Task: estimate the DFT (PBE) result for TiWCo4 (F-43m).
Answer: magnetic moment 0.24 μ_B/atom

Task: estimate the r2SCAN+rVV10 result for KF (Fm-3m).
Answer: atomic volume 18.4 Å³/atom
When it is measured, the volume is 19.11 Å³/atom (diffraction).

Q: What does GW (G₀W₀@PBE) give for PbBr2 (Cmce) (remark: doubtful: a label or description may not fit the structure that was computed)?
A: The theoretical direct band gap is 3.736 eV.
Experimentally, PbBr2 (Pnma) has a band gap of 4.1 eV (8 K, two-photon excitation spectroscopy).

Q: What does LAK give for CsInCl4 (P42/nmc) (under an applied pressure of 4 GPa)?
A: The theoretical E_g is 4.39 eV.

Q: What does rev-vdW-DF2 give for 3R-MoSSe (R3m)?
A: The directional harmonic mean hole mass ⟨1/m_h*⟩⁻¹ is 0.844 mₑ.

Q: What does DFT (PBE) give for TaAl (R-3m)?
A: The atomic volume is 17.3 Å³/atom.

Q: What does MACE-MPA-0 (machine-learned potential) give for Tl6TaNbO8 (Amm2) (remark: without LO-TO splitting)?
A: The highest-frequency Γ mode without LO–TO splitting is 776 cm⁻¹.

Q: What does DFT (PBE) give for Pt2Si (I4/mmm) (under an applied pressure of 2.5 GPa)?
A: The atomic volume is 15.6 Å³/atom.
In the lab, Pt2Si (I4/mmm) at ambient pressure shows a volume of 15.49 Å³/atom (diffraction).

Task: estimate the PET-OMat-S (machine-learned potential) result for FeNiB (Ima2).
Answer: bulk modulus B_0 239 GPa

Q: What does GW (G₀W₀@PBE) give for BaSnHf2O6 (P4/mmm)?
A: The theoretical E_g is 4.06 eV.

Task: estimate the DFT (PBEsol) result for HfNbSe4 (R-3m) (under an applied pressure of 6 GPa).
Answer: average DOS within approximately ±0.2 eV of the Fermi level 0.634 states/eV per atom

Task: estimate the DFT (r2SCAN) result for ZrVC2 (R-3m).
Answer: average DOS within approximately ±0.2 eV of the Fermi level 0.435 states/eV per atom and mean carrier speed at the Fermi energy 4.157 10⁵ m/s

Task: estimate the vdW-DF-C09 result for GaAlO3 (Cm) (biaxial ε_∥ = +0.8%, (001) plane).
Answer: theoretical direct band gap 2.848 eV
In the lab, GaAlO3 (alloy, R-3c) shows a band gap of 6.45 eV (film, XPS energy-loss onset).

Task: estimate the DFT (r2SCAN) result for WMoSe6 (P4/mmm) (remark: doubtful: it includes the strain energy of another functional's geometry).
Answer: E_form 0.18 eV/atom

Q: What does DFT (PBE) give for HgZnS2 (R3m) (biaxial ε_∥ = -0.8%, (11-20) plane)?
A: The ΔE vs. the undeformed cell is 0.951 meV atom⁻¹ and the mean biaxial stress (tension positive) is -0.823 GPa.

Task: estimate the GW (G₀W₀@PBE) result for Mg2SSe (P-4m2).
Answer: theoretical E_g 4.28 eV